Computed values

AlNbO4 (space group Pnc2) (+2.4% uniaxial strain along [100], other dimensions held) was studied in LDA, where its energy relative to the unstrained cell equals 6.705 meV/atom and its uniaxial stress, positive in tension equals 8.943 GPa.
Within LDA, cubic BAs (space group F-43m, cubic) (+0.8% uniaxial strain parallel to [110]) is found to have a volume of 13.4 Å³ per atom. As measured, unstrained BAs (F-43m) has a volume of 13.63 Å³/atom (diffraction).
Within PBEsol, GaNbN2 (space group P3m1, trigonal) is found to have a density of 6.404 g/cm³, a mean distance to the nearest neighbour of 1.982 Å, a lattice constant a of 3.173 Å, a lattice constant c of 5.669 Å and a mean distance from the Ga site to its 4 nearest neighbours of 1.951 Å.
Within SCAN0, ZrLiKF6 (space group P312, trigonal) is found to have a theoretical band gap of 10.72 eV.
ordered BaS0.2Se0.8 (space group Immm, orthorhombic) (+0.8% uniaxial strain parallel to [010]) was studied in DD-RSH-CAM, where its theoretical smallest direct gap equals 3.572 eV.
Within HSE06, NbHf2CN2 (space group Imm2, orthorhombic) is found to have a theoretical band gap of 0.00 eV.
Within r2SCAN+D3(BJ), Y2Sc3In2N7 (space group R3m) (-4.5% biaxial strain in the (0001) plane) is found to have a volume of 11.7 Å³ per atom.
Within PET-OMAD-S (machine-learned potential), RbCsTe (space group F-43m, cubic) is found to have an elastic Debye temperature of 100.2 K.
BeMgSi2As4 (space group I-4, tetragonal) was studied in PBEsol (remark: doubtful), where its mean electronic relative permittivity equals 11.01 and its long-wavelength refractive index (mean over directions) equals 3.319.
Within r2SCAN, ordered Ba1.5Sr0.5CuO2Se (space group I4mm, tetragonal) is found to have a theoretical band gap of 0.00 eV.
VW2Ta3 (space group P4/mmm, tetragonal) was studied in HSE03, where its volume equals 16.5 Å³ per atom.
Within r2SCAN, ordered InP0.2As0.8 (space group Imm2, orthorhombic) (remark: without LO-TO splitting) is found to have a highest zone-center phonon frequency of 312 cm⁻¹.